Lattice constant a: theory against experiment

KHgSb (P63/mmc): calculated: r2SCAN 4.839 Å; PBE 4.899 Å; PBEsol 4.802 Å | expt.: 4.78 Å (powder diffraction)
CsAgCl3 (I4/mmm): calculated: r2SCAN 7.248 Å | expt.: 7.222 Å (diffraction)
Lu5Ni19B6 (P6/mmm): calculated: PBE 4.912 Å | expt.: 4.943 Å (298 K); 4.916 Å (298 K)
KCoAsO4 (R-3): calculated: PBE+U 5.109 Å | expt.: 5.04 Å (295 K, powder XRD)
3R-ScAgO2: calculated: HSE06 3.217 Å; PBE 3.241 Å; PBEsol 3.196 Å; r2SCAN 3.213 Å | expt.: 3.211 Å (3-layer polytype, powder)
LuBa2Cu3O6 (P4/mmm): calculated: r2SCAN 3.823 Å | expt.: 3.84 Å (diffraction)
Zn2In2O5 (P63/mmc): calculated: PBE 3.477 Å; PBEsol 3.424 Å | expt.: 3.376 Å ((1,2)-type)
Cd2AuAg (Fm-3m): calculated: PBEsol 6.629 Å; LDA 6.539 Å; PBE 6.772 Å; r2SCAN 6.689 Å | expt.: 6.646 Å (diffraction)
KGdS2 (R-3m): calculated: PBEsol 4.04 Å | expt.: 4.072 Å (303 K, diffraction)
half-Heusler TiCoSb (F-43m): calculated: PBEsol 5.817 Å; PBE+U 5.883 Å; PBE0 5.814 Å; PBE 5.89 Å; BLYP 5.979 Å; LDA 5.765 Å; r²SCAN+rVV10 5.836 Å; r2SCAN 5.853 Å | expt.: 5.872 Å (MgAgAs type (half-Heusler)); 5.883 Å (C1b half-Heusler, X-ray powder diffraction); 5.882 Å (half-Heusler, MgAgAs type, ceramic, 300 K, X-ray powder diffraction with Ge standard)
Pr2Fe2O3Se2 (I4/mmm): calculated: PBEsol 3.938 Å | expt.: 4.045 Å; 4.044 Å (powder, 295 K, X-ray Rietveld refinement); 4.047 Å (powder X-ray diffraction)
Cs2W3O9(TeO3) (P63): calculated: PBE0 7.325 Å; HSE06 7.324 Å; MS2 7.329 Å; LDA 7.282 Å; r2SCAN 7.337 Å; PBE 7.409 Å; rVV10 7.424 Å; optB88-vdW 7.383 Å | expt.: 7.328 Å (296 K, diffraction)